Benchmark for C6H14O (C2/m)

### Volume
| source | value | notes |
|---|---|---|
| r2SCAN+rVV10 | 7.61 Å³/atom | calculated |
| expt. | 8.32 Å³/atom | 123 K, diffraction |